Within DFT (PBEsol), SrPtSeO6 in P312 is found to have a volume of 13 Å³/atom.
HfSiO4 in P63mc was studied in MACE-MPA-0 (machine-learned potential), where its volume equals 23 Å³/atom. Experiment gives HfSiO4 (I41/amd) a volume of 10.73 Å³/atom (diffraction).
Au2Ga2S3Se in P3m1 (under 3 GPa) was studied in rVV10, where its volume equals 23 Å³/atom.
Mn2B in I4/mcm was studied in CHGNet 0.3.0 (machine-learned potential), where its volume equals 9 Å³/atom. Experiment gives it a volume of 9.29 Å³/atom (diffraction).